DFT results

| Formula | Space group | Case | Theory | Remark | Result | experiment |
|---|---|---|---|---|---|---|
| Pb3ZnSe2Te2 | Pmm2 | on the lattice of Hg3ZnSe2Te2 | r2SCAN+SOC | - | density of states within about 0.2 eV of the Fermi level 0.391 states/eV per atom | - |
| CuZnF5 | C2/m, no. 12 | - | SevenNet-0 (machine-learned potential) | - | volume 12.6 Å³ per atom | - |
| AgZnPS2O2 | C2 | - | WC | - | mean electron effective mass 0.31 electron masses | - |
| Sc3C | R-3c, no. 167 | - | DFT-PBEsol | - | volume 18.5 Å³ per atom | - |
| NiAuPd3In | P-6m2, no. 187 | - | DFT-PBEsol | - | volume 15.3 Å³ per atom | - |
| cubic SRO | Pm-3m, no. 221 | - | DFT (LDA) | - | density of states within about 0.2 eV of the Fermi level 0.826 states/eV per atom; spin polarisation near the Fermi level 12.65 %; largest spin moment on one atom 0.661 μB | SrRuO3 (Pnma): ordered moment 1.4 μB (for Ru, at a low temperature, by neutron diffraction, on a powder) |
| ordered Sr0.5Ca0.5O | P-3m1, no. 164 | P-3m1 atomic arrangement with 25% mixed pairs | HSE06+BSE | - | binding energy of the lowest direct exciton 0.583 eV; refractive index at 589 nm with excitons 2.021 | - |
| Ta8Ru | I4/mmm | -3% biaxial strain in the (100) plane | DFT-PBEsol | - | volume 16.7 Å³ per atom | - |
| Ta2MnRu | P4/mmm | - | DFT-PBEsol | - | formation energy -0.30 eV per atom | - |
| Ir7Cd | Fm-3m, no. 225 | lattice fixed to that of Ir7Ga | SCAN | doubtful | density of states within about 0.2 eV of the Fermi level 0.732 states/eV per atom | - |
| Cd5HgSe4Te2 | P3m1, no. 156 | - | DFT-r2SCAN | without LO-TO splitting | highest zone-center phonon frequency 193 cm⁻¹ | - |
| HfZrAg | I4mm, no. 107 | - | DFT-PBEsol | - | density of states within about 0.2 eV of the Fermi level 0.516 states/eV per atom; mean Fermi velocity 4.414 10⁵ m/s; shear modulus (Hill average) 49.58 GPa; Young's modulus (Hill average) 130.6 GPa; elastic constant C11 184.8 GPa; elastic constant C12 65.43 GPa | - |
| ordered In0.5Al0.5Se | I-42d, no. 122 | at p = 0.5 GPa | DFT-r2SCAN | - | hole mass (harmonic mean over directions) 0.467 m_e | - |
| InAlO3 | R3c | -1.5% biaxial strain in the (0001) plane | SCAN+rVV10 | - | volume 9.9 Å³ per atom | - |
| Pb4SnSeTe4 | I4/mmm, no. 139 | - | DFT-r2SCAN | - | formation energy -0.47 eV per atom | - |
| CdHfF6 | R-3 | - | PET-MAD-S 1.6 (machine-learned potential) | doubtful: it relaxed to a cell whose proportions differ from the given one's by over 8% | formation energy -3.48 eV per atom | - |